DFT results

[HISS] trigonal intermetallic MnFe2Co4Pt2 (P3m1), -2% equibiaxial strain in (0001) (remark: doubtful: the cells may be in different spin or electronic states, so their differences needn't come from the stated change): net magnetic moment = 2.02 μB/atom
[LDA] tetragonal In2GaPSb2 (I-4m2) (remark: doubtful: it includes the strain energy of another functional's geometry): formation energy = -0.11 eV/atom
[PBEsol] tetragonal intermetallic Mg4CuGa (I422), +1.6% equibiaxial strain in (110): calculated band gap = 0.00 eV
[PET-MAD-S 1.6 (machine-learned potential)] rhombohedral yttrium indium fluoride YInF6 (R-3): lowest optical phonon at the zone centre (negative if imaginary) = 77.51 cm⁻¹
[GFN1-xTB (tight binding)] 4H-NbSe2 (remark: doubtful: it relaxed to a cell whose proportions differ from the given one's by over 8%): volume = 17.6 Å³/atom; vs expt.: volume = 22.24 Å³/atom (diffraction)
[HSE06] orthorhombic intermetallic Au3Sn (Pmmn): calculated band gap = 0.00 eV
[LAK] rhombohedral Ir4Sb4TeS3 (R3): volume = 20.6 Å³/atom
[SevenNet-l3i5 (machine-learned potential)] CaGa2Sb (P4/mmm): shear modulus (Hill average) = 12.27 GPa, Young's modulus (Hill average) = 33.62 GPa, elastic constant C11 = 61.40 GPa, elastic constant C12 = 40.36 GPa, elastic constant C13 = 35.48 GPa, elastic constant C33 = 48.31 GPa
[PBEsol] orthorhombic intermetallic RuPtCu2Al2 (Fmm2): density of states within about 0.2 eV of the Fermi level = 0.523 states/eV per atom
[PBEsol] rhombohedral CdGa4Sb4Se (R3m): formation energy = -0.20 eV/atom
[LDA (VWN)] cubic intermetallic Ti3Mo5 (Im-3m): density of states within about 0.2 eV of the Fermi level = 1.315 states/eV per atom
[r²SCAN] VSnO4 (Pmn21): calculated band gap = 0.00 eV
[OFR2] scheelite-type YVO4 (remark: doubtful): mean electron effective mass = 3.05 m_e
[LDA] ZrPd5Zn (P4/mmm) (remark: doubtful: it includes the strain energy of another functional's geometry): formation energy = -0.58 eV/atom
[PET-OMat-S (machine-learned potential)] rhombohedral lithium rhodium sulfide LiRhS2 (R-3m): shear modulus (Hill average) = 27.12 GPa, Young's modulus (Hill average) = 72.11 GPa, elastic constant C11 = 155.4 GPa, elastic constant C12 = 65.77 GPa, elastic constant C13 = 38.60 GPa, elastic constant C33 = 81.92 GPa
[r2SCAN+D3(BJ)] C2HgN2Te2 (C2/m): formation energy = 0.45 eV/atom